Simulation summary

lithium aluminum diselenide (LiAlSe₂) [Pna2₁, No. 33] | HSE06 | calculated band gap: 4.17 eV; vs observed: band gap 3.6 eV (powder, optical band gap)
YPb2 [I41/amd] | r2SCAN | calculated band gap: 0.00 eV
tetragonal lithium manganese dioxide | r2SCAN | calculated band gap: 1.60 eV
AuBiO₂ [C2/c, No. 15] | G0W0 with spin-orbit coupling | calculated band gap: 2.84 eV
HgZn3Se4 [Pmn21] | HSE06 | calculated band gap: 1.70 eV
ordered PbZr₀.₅Ti₀.₅O₃ [P4mm, No. 99] | DD-r2SCANH with spin-orbit coupling | calculated band gap: 3.69 eV
K2MoO4 [C2/m] | HSE06 | calculated band gap: 5.87 eV
Ga₃ZnON₃ [Pmn2₁, No. 31] | HSE06 | calculated band gap: 2.78 eV
VMnCuO₄ [Cmcm, No. 63] | HSE06 | calculated band gap: 2.68 eV
Ti₃Ca₂O₈ [C2/m, No. 12] | GW (G0W0@r2SCAN) | calculated band gap: 4.89 eV
Cu₃PSe₃S [Cm, No. 8] | an optimally tuned hybrid with spin-orbit coupling | calculated band gap: 1.10 eV
AlMgLiF₆ [P321, No. 150] | HSE06 | calculated band gap: 10.51 eV
Y₂MnO₈As [I4̄m2, No. 119] | HSE06 | calculated band gap: 3.31 eV
SrP [P6̄2m, No. 189] | r2SCAN+rVV10 | calculated band gap: 0.73 eV
Ca2HfO4 [Pbam] | an optimally tuned hybrid with spin-orbit coupling | calculated band gap: 6.45 eV
CaZrSi2O7 [C2] | DD-r2SCANH with spin-orbit coupling | calculated band gap: 8.36 eV
spinel ZnGa2O4 [Fd-3m] | r2SCAN0 | calculated band gap: 5.73 eV
Nb₂LiO₅ [Cmcm, No. 63] | HSE06 | calculated band gap: 0.63 eV
chalcopyrite-type CuPN₂ | r2SCANh | calculated band gap: 3.00 eV
ZnBe₂Zr₂ [Cmmm, No. 65] | r2SCAN | calculated band gap: 0.00 eV
BiPr₃Te₂ [Cmmm, No. 65] | r2SCAN+rVV10 (remark: 4f levels left out) | calculated band gap: 0.00 eV
WBaN₃ [P2₁/c, No. 14] | an optimally tuned hybrid with spin-orbit coupling | calculated band gap: 2.25 eV
Cs2AgSbCl6 double perovskite [Fm-3m] | HSE06 | calculated band gap: 2.15 eV
chalcopyrite CGSe [I4̄2d, No. 122] | HSE06 | calculated band gap: 1.35 eV; vs observed: band gap 1.68 eV (chalcopyrite)